First-principles data

| Compound | Space group | Case | Functional | Remark | Result | measured |
|---|---|---|---|---|---|---|
| orthorhombic NaBF4 | - | - | r2SCAN | - | calculated band gap 9.11 eV | - |
| antiperovskite Sr3SnO | Pm-3m | - | PBE | without LO-TO splitting | top zone-centre optical mode 236 1/cm | - |
| PtPdNi2Ge4 | Pm, #6 | - | PET-OMat-S (machine-learned potential) | - | VRH shear modulus G 42.73 GPa; Young's modulus (Voigt–Reuss–Hill average) 115.0 GPa | - |
| trigonal GeSb4Te7 | - | (0001) plane strained biaxially by +1.2% | rVV10 | without LO-TO splitting | top zone-centre optical mode 154 1/cm | - |
| alpha-BeI2 | - | - | LDA | without LO-TO splitting | top zone-centre optical mode 503 1/cm | - |
| Cs2Na2Sb2O5 | Cm | - | PBE+D4 | doubtful: it includes the strain energy of another functional's geometry | heat of formation -1.35 eV atom⁻¹ | - |
| InGa2Al3As6 | P31m | - | r2SCAN+D3(BJ) | - | C33 157.8 GPa; C44 34.07 GPa; ν_H 0.262; H_V (empirical estimate) 6.336 GPa; speed of sound (longitudinal, polycrystalline) 5.284 km/s; transverse sound velocity v_t of the polycrystalline aggregate 3.003 km/s | - |
| RhCuAl | P3m1, #156 | under 9 GPa pressure | r2SCAN | without LO-TO splitting | top zone-centre optical mode 393 1/cm | - |
| Pb2HfTiO6 | Fm-3m | -2.4% uniaxial strain along [110] | r2SCAN | - | calculated band gap 2.77 eV | - |
| HgZnTe2 | R3m | - | Stillinger-Weber (force field) | without LO-TO splitting | top zone-centre optical mode 266 1/cm | - |
| cubic GaAs | - | +4.5% axial strain along [110] at fixed cross-section | bond-order (force field) | - | energy relative to the unstrained structure 18.19 meV atom⁻¹; axial stress under uniaxial loading (tensile positive) 5.541 GPa | - |
| β-Si3N4 | P63/m | -1% uniaxial strain along [1-100] | CHGNet 0.3.0 (machine-learned potential) | - | energy relative to the unstrained structure 0.755 meV atom⁻¹; axial stress under uniaxial loading (tensile positive) -2.221 GPa | - |
| Mo6SbS8 | R-3 | +1.5% biaxial strain in the (0001) plane | r2SCAN | - | a-axis length 9.389 Å; cell length c 11.14 Å; theoretical density 5.585 g cm⁻³; average nearest-neighbor distance 2.430 Å; minimum distance from S to its nearest neighbors 2.397 Å; maximum first-shell S–neighbour separation r_max 2.634 Å | - |
| Ag3CuNi2Sn2 | Amm2, #38 | - | PBEsol | - | a-axis length 4.429 Å; unit-cell edge length b 5.822 Å; cell length c 9.654 Å; theoretical density 9.897 g cm⁻³; average nearest-neighbor distance 2.703 Å | - |
| Ba2PdO3 | Immm | +3% biaxial strain in the (001) plane | r2SCAN | - | a-axis length 3.959 Å; unit-cell edge length b 4.227 Å; cell length c 13.09 Å; theoretical density 6.504 g cm⁻³; average nearest-neighbor distance 2.241 Å; minimum distance from Pd to its nearest neighbors 2.047 Å | Ba2PdO3 (Immm): a = 3.836, b = 4.08, c = 13.335 Å (diffraction, on the paper's own axes) |
| Al8P2As3Sb3 | P3m1 | - | r2SCAN | - | heat of formation -0.45 eV atom⁻¹ | - |
| ordered W0.5Mo0.5SeTe | P-6m2, #187 | (0001) plane strained biaxially by -0.75% | PET-OMat-S+D3(BJ) (machine-learned potential) | - | energy relative to the unstrained structure 1.475 meV atom⁻¹; avg. in-plane stress (+ = tension) -1.448 GPa | - |
| IrCo3 | P-6m2, #187 | - | PBE | - | heat of formation 0.06 eV atom⁻¹ | - |
| LiRhAl2 | Fm-3m, #225 | - | PET-OMat-S (machine-learned potential) | without LO-TO splitting | top zone-centre optical mode 437 1/cm | - |
| RbBiO2 | R-3m, #166 | - | MACE-MPA-0 (machine-learned potential) | - | volume 19.3 Å³ per atom | - |
| 2H-WTe2 | - | - | optB88-vdW | - | calculated band gap 0.88 eV | WTe2 (1T' monolayer, Pmn21): band gap 0.06 eV (monolayer, film, doped, ARPES) |
| HfTi2TaO8 | Cmmm | - | r2SCAN | doubtful | DOS within ~0.4 eV of E_F 0.250 states/eV per atom; degree of spin polarisation around E_F 78.03 % | - |
| Pb3SSe2 | Immm, #71 | - | PBE | - | maximum first-shell S–neighbour separation r_max 3.078 Å | - |
| MgIr2O4 | Fd-3m | +3% biaxial strain in the (001) plane | PET-OMAD-S (machine-learned potential) | - | volume 11.7 Å³ per atom | - |
| wurtzite AlP | P6_3mc, #186 | - | PBEsol | without LO-TO splitting | top zone-centre optical mode 433 1/cm | - |
| Ba2PbSnO6 | P4/mmm | -1.5% biaxial strain in the (001) plane | PET-MAD-S 1.6 (machine-learned potential) | - | energy relative to the unstrained structure 6.654 meV atom⁻¹; avg. in-plane stress (+ = tension) -4.820 GPa | - |
| Co4Al3Fe | P4/mmm, #123 | P4/mmm ordered phase, 50% dissimilar pairs | PBE | - | volume 11.6 Å³ per atom | - |
| ordered Si0.5Sn0.5 | Cm, #8 | (100) plane strained biaxially by -2% | PBEsol | - | volume 26.0 Å³ per atom | - |
| Li2HfMoO6 | C2, #5 | (010) plane strained biaxially by -2.4% | PBE | - | volume 12.1 Å³ per atom | - |
| CaCrCl5 | C2/c, #15 | FM | PBEsol | - | volume 23.9 Å³ per atom | - |
| TiMoN | I-4m2, #119 | - | PBE | doubtful: it includes the strain energy of another functional's geometry | relative energy vs. Imma ordering 11.67 meV atom⁻¹ | - |
| BaPb2Ti3O9 | Cmmm, #65 | - | MACE-MPA-0 (machine-learned potential) | - | heat of formation -2.70 eV atom⁻¹ | - |